Crystal  Space group  Theory  Remark  Result  measured
CuGaAlSbTe₂  #44  r²SCAN  -  magnetization M 0.0 μ_B/atom  -
GaGeSe  #164  r²SCAN+rVV10  -  crystal density 5.10 g/cm3; energy relative to competing phases 15 meV per atom; E_coh 3.70 eV/atom  -
3R-molybdenum ditelluride  -  r²SCAN+D4  -  ΔEf -0.3 eV/atom  MoTe2 (P21/m): formation enthalpy -84 kJ/mol, or -0.2902 eV/atom (powder, 298.15 K, quoted from O'Hare and Hope)
BaTaNbO₆  #158  PBEsol, quasi-harmonic to first order  -  PBEsol coefficient of linear thermal expansion (CLTE) at room temperature, averaged over the three axes 4.9 ppm/°C; mean linear CTE (300–1000 K, PBEsol) 5.9 ppm/°C; thermodynamic Gruneisen parameter γth from PBEsol at room temperature 0.58; thermal pressure coefficient αK_T at room temperature (PBEsol) 1.19 MPa/K  -
RbNaSn2F6  R-3  r²SCAN+rVV10  -  magnetization M 0.0 μ_B/atom  -
Li₂PtSe₂  #36  r²SCAN+rVV10  without LO-TO splitting  highest phonon wavenumber at q = 0 (without LO–TO splitting) 340 cm^-1  -
LaAgO2  R-3m  DD-r²SCANH with spin-orbit coupling  -  excess of the smallest direct bandgap over the fundamental bandgap at the DD-r2SCANH level 0.00 eV  -
MoP2  P63/mmc  r²SCAN  -  average volume per atom 16 Å³/atom  -
BiTaNF5  P21/m  r²SCAN  -  crystal density 7.54 g/cm3; energy relative to competing phases 93 meV per atom; E_coh 4.94 eV/atom  -
24R-silicon carbide  #160  r²SCAN  -  ΔEf -0.3 eV/atom  SiC (phase not stated): formation enthalpy -0.325 eV/atom (298 K)
Li₃AuS₂  #132  HSE  -  calculated lowest direct bandgap 3.17 eV  -
Li₂IrSb  #216  r²SCAN  -  crystal density 9.05 g/cm3; energy relative to competing phases 72 meV per atom; E_coh 3.67 eV/atom; density of states at the Fermi level 0.44 per eV per atom  -
LiIrSb  #216  GGA-PBEsol  -  bulk modulus 112 GPa  -
NiBi₃  #62  r²SCAN  -  crystal density 10.31 g/cm3; energy relative to competing phases 26 meV per atom; E_coh 2.85 eV/atom; density of states at the Fermi level 0.58 per eV per atom  density 10.9 g/cm³ (single crystal, X-ray density, X-ray diffraction)
ThFe₂B₆  #71  PBEsol, quasi-harmonic to first order  -  PBEsol coefficient of linear thermal expansion (CLTE) at room temperature, averaged over the three axes 5.9 ppm/°C; mean linear CTE (300–1000 K, PBEsol) 7.7 ppm/°C; thermodynamic Gruneisen parameter γth from PBEsol at room temperature 1.48; thermal pressure coefficient αK_T at room temperature (PBEsol) 4.51 MPa/K  -
(HF)₄(ClF)  #79  r²SCAN+D4  -  ΔEf -1.4 eV/atom  -
BiInTeSe2  R3m  HSE06+D3  -  calculated lowest direct bandgap 0.96 eV; crystal density 7.51 g/cm3; energy relative to competing phases 8 meV per atom  -
Sc₆N₂H₇  #162  r²SCAN  -  crystal density 3.38 g/cm3; energy relative to competing phases 35 meV per atom; E_coh 4.42 eV/atom; density of states at the Fermi level 0.23 per eV per atom  -
KCaAlF₆  #149  r²SCAN  -  calculated Eg 7.6 eV  -
CaMg2As2  P-3m1  HSE06+D3  -  calculated Eg 1.8 eV  -
Na2Ba2UO2S4  P-1  r²SCAN+rVV10  -  average volume per atom 23 Å³/atom  volume 22.92 Å³/atom (100 K, diffraction)
La2NF  R-3m  r²SCAN+rVV10  -  average volume per atom 18 Å³/atom  -
PtGaAl  #216  GGA-PBEsol  -  magnetization M 0.0 μ_B/atom  -
L12 NbZn₃  #221  r²SCAN  -  ρph(300 K) along the best-conducting direction (r2SCAN) 11.73 μΩ·cm; maximum-to-minimum directional resistivity ratio from the r²SCAN functional 1; resistivity due to phonon scattering at 77 K, calculated with Ziman's formula 1.61 μΩ·cm; temperature coefficient of resistivity (TCR) due to electron-phonon scattering at room temperature, calculated with r2SCAN 0.37 % per K; Drude momentum relaxation time at room temperature calculated with r²SCAN 19.6 fs; Drude plasma frequency calculated with r2SCAN 4.61 eV  -